Ti7Nb (Im-3m) by PBE (remark: without LO-TO splitting) → highest Γ-point phonon frequency 223 1/cm
Ni3Sb (Pm-3m) by CHGNet 0.3.0 (machine-learned potential) (remark: without LO-TO splitting) → highest Γ-point phonon frequency 178 1/cm
NaFeZr2O6 (Amm2) by PET-OMat-S (machine-learned potential) (remark: not the ground state; without LO-TO splitting) → highest Γ-point phonon frequency 794 1/cm
IrCoNiSi6 (I4mm) by SevenNet-l3i5 (machine-learned potential) (remark: without LO-TO splitting) → highest Γ-point phonon frequency 383 1/cm
Pd5Ni3 (Cmm2) by EAM (force field) (remark: without LO-TO splitting) → highest Γ-point phonon frequency 243 1/cm
CoNiIn2 (P4/mmm), -2.4% biaxial strain in the (001) plane by PBEsol (remark: without LO-TO splitting) → highest Γ-point phonon frequency 205 1/cm
h-TiAl2, -3.6% (001) biaxial strain by PBEsol (remark: without LO-TO splitting) → highest Γ-point phonon frequency 391 1/cm
GeSi7 (P-43m), -3.6% biaxial strain in the (001) plane, other dimensions held by Tersoff (force field) (remark: without LO-TO splitting) → highest Γ-point phonon frequency 582 1/cm
Cu2HgSiS4 (I-4) by PET-MAD-S 1.6 (machine-learned potential) (remark: without LO-TO splitting) → highest Γ-point phonon frequency 458 1/cm
TlGaBi2 (P-4m2) by MACE-MPA-0 (machine-learned potential) (remark: doubtful; without LO-TO splitting) → highest Γ-point phonon frequency 59 1/cm
Ba3CaH8 (Pm-3m) by PET-MAD-S 1.6+D3(BJ) (machine-learned potential) (remark: without LO-TO splitting) → highest Γ-point phonon frequency 1039 1/cm
Ta3Hf2CrSb2 (Pm) by SevenNet-0 (machine-learned potential) (remark: without LO-TO splitting) → highest Γ-point phonon frequency 211 1/cm
MoS2, two-dimensional (2D) nanosheet, both in-plane lattice constants changed by +1.5% by PET-MAD-S 1.6 (machine-learned potential) (remark: without LO-TO splitting) → highest Γ-point phonon frequency 427 1/cm
hexagonal diamond Si (P63/mmc), -1.5% biaxial strain in the (0001) plane by r²SCAN (remark: without LO-TO splitting) → highest Γ-point phonon frequency 528 1/cm; vs measured: unstrained Si (4-layer polytype, P63/mmc): highest zone-centre phonon 516 cm⁻¹ (powder, Raman at room temperature)
Pt3Zn3Al2 (R3m) by PET-OMAD-S (machine-learned potential) (remark: without LO-TO splitting) → highest Γ-point phonon frequency 364 1/cm
AlN (P-6m2) by rev-vdW-DF2 (remark: without LO-TO splitting) → highest Γ-point phonon frequency 847 1/cm; vs measured: AlN (F-43m): highest zone-centre phonon 646 cm⁻¹ (film, infrared spectroscopic ellipsometry)
NaCl-type InTe, at p = 2 GPa by PET-OMat-S (machine-learned potential) (remark: without LO-TO splitting) → highest Γ-point phonon frequency 82 1/cm
Zn4InScO7 (P63/mmc) by PBE (remark: without LO-TO splitting) → highest Γ-point phonon frequency 643 1/cm
BaSrSnTiO6 (Pmm2) by SevenNet-l3i5 (machine-learned potential) (remark: without LO-TO splitting) → highest Γ-point phonon frequency 729 1/cm
cubic ZnTe by PBE (remark: without LO-TO splitting) → highest Γ-point phonon frequency 173 1/cm; vs measured: highest zone-centre phonon 176.8 cm⁻¹ (inelastic neutron scattering at room temperature)
TiAl (P-6m2), -1.6% (11-20) biaxial strain by PBEsol (remark: without LO-TO splitting) → highest Γ-point phonon frequency 357 1/cm
LaCd (Pm-3m), constrained to the LaZn lattice by SevenNet-0 (machine-learned potential) (remark: without LO-TO splitting) → highest Γ-point phonon frequency 95 1/cm
Ba2ZrTiO6 (P4mm), -2% [100] uniaxial strain by PET-MAD-S 1.6 (machine-learned potential) (remark: without LO-TO splitting) → highest Γ-point phonon frequency 763 1/cm
trigonal Se by PBE+D3(BJ) (remark: doubtful: it relaxed to a cell whose proportions differ from the given one's by over 8%; without LO-TO splitting) → highest Γ-point phonon frequency 203 1/cm; vs measured: highest zone-centre phonon 233 cm⁻¹ (trigonal, vibrational spectroscopy)